compound	space group	case	method	remark	result	expt.
TiPS₃	R3̄	ε_biax = +2% in the (0001) plane	r²SCAN+rVV10	-	density of states within about 0.2 eV of the Fermi energy 0.266 states/eV per atom; degree of spin polarisation around EF -17.72 %; largest single-site spin moment (m_max) 0.887 Bohr magnetons	-
Fe₃Co₂Mn	P4/mmm	-	PBEsol	-	density of states within about 0.2 eV of the Fermi energy 0.888 states/eV per atom; largest single-site spin moment (m_max) 2.754 Bohr magnetons	-
MoGeSi	Cmcm	-	PBEsol	doubtful	density of states within about 0.2 eV of the Fermi energy 0.140 states/eV per atom	-
CoNi₂Fe	I4̄m2	-	LDA	-	density of states within about 0.2 eV of the Fermi energy 1.028 states/eV per atom; average Fermi velocity 2.661 10⁵ m/s; degree of spin polarisation around EF -66.80 %; largest single-site spin moment (m_max) 2.549 Bohr magnetons	-
GeNbO₄	R3̄m	-	PBEsol	-	density of states within about 0.2 eV of the Fermi energy 0.266 states/eV per atom	-
Y2FeCo3B4	C222	+3.6% uniaxial strain along [001]	vdW-DF	-	density of states within about 0.2 eV of the Fermi energy 0.415 states/eV per atom; ΔE vs. the undeformed cell 13.04 meV atom⁻¹; uniaxial stress (+ tensile, − compressive) 9.426 GPa	-
MoAg	Cmmm	ε_biax = +2% in the (100) plane	r2SCAN	-	density of states within about 0.2 eV of the Fermi energy 0.675 states/eV per atom; average Fermi velocity 5.764 10⁵ m/s; ΔE vs. the undeformed cell 1.737 meV atom⁻¹; direction-averaged in-plane stress σip (positive for tension) 0.996 GPa	-
TaNbVN₃	P6̄	ε_biax = +2% in the (112̄0) plane	PBE	doubtful	density of states within about 0.2 eV of the Fermi energy 0.200 states/eV per atom	-
NiAs-type BiNi	-	-	PBEsol	-	density of states within about 0.2 eV of the Fermi energy 0.631 states/eV per atom	-
cubic NbN	-	-	PBE	-	density of states within about 0.2 eV of the Fermi energy 0.498 states/eV per atom; Hill-averaged shear modulus GH 128.9 GPa; Hill Young's modulus EH 339.8 GPa; elastic modulus C11 658.0 GPa; elastic modulus C12 138.0 GPa; elastic modulus C44 77.25 GPa	shear modulus = 165 GPa (Voigt average of elastic constants measured by neutron scattering), Young's modulus = 400 GPa (sound velocity), C11 = 608 GPa (295 K, neutron scattering), C12 = 134 GPa (295 K, neutron scattering), C44 = 117 GPa (295 K, neutron scattering)
Pd₃Co₃GeSi₂	P6̄	-	PBEsol	-	density of states within about 0.2 eV of the Fermi energy 0.917 states/eV per atom; degree of spin polarisation around EF -46.65 %; largest single-site spin moment (m_max) 0.562 Bohr magnetons	-
Mn₃ZnN	Pm3̄m	using the Ni₃ZnN cell parameters	r2SCAN	-	density of states within about 0.2 eV of the Fermi energy 0.482 states/eV per atom; degree of spin polarisation around EF -27.12 %; largest single-site spin moment (m_max) 3.181 Bohr magnetons	unstrained Mn3ZnN (cubic, Pm-3m): ordered moment = 1 μB (for Mn, 4.2 K, Mn II site)